C₆H₂B₂Cl₂Se₄ (space group #2), -3% biaxial strain in the (001) plane, other dimensions held by rVV10 -> energy relative to the unstrained cell 2.968 meV/atom, mean in-plane stress, positive in tension -0.937 GPa
Co2Sn3Pb (space group Fmm2) by PBEsol -> elastic Debye temperature 290.3 K
RaBi₂O₆ (space group #162) by PBEsol -> elastic constant C33 80.03 GPa, elastic constant C44 28.71 GPa, Poisson's ratio (Hill average) 0.322, longitudinal speed of sound in a polycrystal 3.847 km/s, transverse speed of sound in a polycrystal 1.972 km/s, elastic Debye temperature 250.9 K
Zr2NbFe2 (space group Immm) by PBEsol -> density of states within about 0.2 eV of the Fermi level 0.989 states/eV per atom, shear modulus (Hill average) 30.31 GPa, Young's modulus (Hill average) 85.77 GPa, Poisson's ratio (Hill average) 0.415, longitudinal speed of sound in a polycrystal 5.168 km/s, transverse speed of sound in a polycrystal 1.970 km/s
Pt₂Pd₃Si₄ (space group #156), at 2.5 GPa by LDA -> calculated band gap 0.0 eV
moganite (SiO₂) by GLLB-SC -> calculated band gap 9.9 eV [measured: SiO2 (quartz, P3121): band gap 9.0 eV (approximate)]
Ca2AuO2Cl (space group R-3m), -2% biaxial strain in the (0001) plane by MACE-MPA-0+D3(BJ) (machine-learned potential) -> volume 18 Å³ per atom
CaH2 (space group Fm-3m), +0.5% biaxial strain in the (001) plane by LAK -> volume 13 Å³ per atom [measured: unstrained CaH2 (Pnma): volume 12.25 Å³/atom (150 K, diffraction)]
Ag₇Sn (space group #69) by PET-OMAD-S (machine-learned potential) -> shear modulus (Hill average) 28.71 GPa, Young's modulus (Hill average) 78.65 GPa, Poisson's ratio (Hill average) 0.370, longitudinal speed of sound in a polycrystal 3.646 km/s, transverse speed of sound in a polycrystal 1.657 km/s, elastic Debye temperature 214.8 K
Sn3Si2 (space group Imma) by SevenNet-0 (machine-learned potential) (remark: without LO-TO splitting) -> highest zone-center phonon frequency 406 cm⁻¹
InGa₄AlAs₆ (space group #25) by PBEsol -> hole mass (harmonic mean over directions) 0.079 m_e, median energy of the optical transitions 3.743 eV
Sn2GeSe3 (space group C2/m), Immm order by PET-MAD-S 1.6 (machine-learned potential) -> volume 26 Å³ per atom
Nb2PdTe4 (space group C2/m) by LDA -> formation energy -0.4 eV per atom
LaY2O4 (space group Cmcm), -1.5% biaxial strain in the (001) plane by HISS -> energy relative to the unstrained cell 6.157 meV/atom, mean in-plane stress, positive in tension -4.463 GPa
C₆Al₂Cl₁₀N₂S₄ (space group #2), at 3 GPa by r2SCAN+rVV10 -> volume 19 Å³ per atom [measured: C6Al2Cl10N2S4 (P-1) at ambient pressure: volume 22.63 Å³/atom (293 K, diffraction)]
InAlCl₆ (space group #5), +0.5% uniaxial strain along [100] by DD-PBE0 -> calculated smallest direct gap 6.714 eV, median energy of the optical transitions 12.50 eV